Computed values

SnSiO4 (space group P21) by PBE0 → calculated VBM–CBM gap 5.4 eV
Sn2MgO3 (space group P4/nmm), -2.25% biaxial strain parallel to (001), zero out-of-plane strain by DFT (LDA) → calculated VBM–CBM gap 0.8 eV
SnPtS4, sheet by HSE06@PBE → calculated VBM–CBM gap 2.1 eV
ordered PbZr0.5Ti0.5O3 (space group Pmm2) by DFT-HSE06 → calculated VBM–CBM gap 3.4 eV
ordered CdSe0.75Te0.25 (space group P3m1) by DFT-HSE06 → calculated VBM–CBM gap 1.1 eV
TaNbO5 (space group P2/m) by DFT-PBE → calculated VBM–CBM gap 1.8 eV
w-boron nitride by PW91 → calculated VBM–CBM gap 5.3 eV; vs measured: BN (hexagonal, P63/mmc): band gap 5.96 eV
hcp platinum (space group P6_3/mmc), +4.5% biaxial strain parallel to (0001), zero out-of-plane strain by DFT-PBE → calculated VBM–CBM gap 0.0 eV; vs measured: unstrained Pt (Fm-3m): band gap 0 eV (a metal, no gap)
ordered CaBr1.5Cl0.5 (space group Pm) by HSE06@PBE → calculated VBM–CBM gap 6.0 eV
NaCl-type hafnium carbide, +2% strain along [001], no Poisson relaxation by DFT-PBEsol → calculated VBM–CBM gap 0.0 eV
SiGeO4 (space group I41md), -1% uniaxial strain along [001] by HSE06@PBE → calculated VBM–CBM gap 5.1 eV
ordered In0.5Ga0.5Sb (space group P3m1), ε_biax = -2.4% in the (10-10) plane by DFT-PBEsol → calculated VBM–CBM gap 0.0 eV; vs measured: unstrained In0.5Ga0.5Sb (alloy, F-43m): band gap 0.34 eV